| formula | space group | case | functional | remark | result | experiment |
|---|---|---|---|---|---|---|
| cubic CdTe | F-43m | (111) biaxial strain, ε = +1% | r2SCAN | without LO-TO splitting | maximum zone-center phonon frequency (no LO-TO splitting) 135 cm^-1 | unstrained CdTe (F-43m): highest zone-centre phonon 141 cm⁻¹ (Raman scattering) |
| Ni<sub>3</sub>Cu<sub>7</sub>Sn<sub>3</sub> | P6<sub>3</sub> | - | PBE | - | magnetic moment 0.0 Bohr magnetons per atom | - |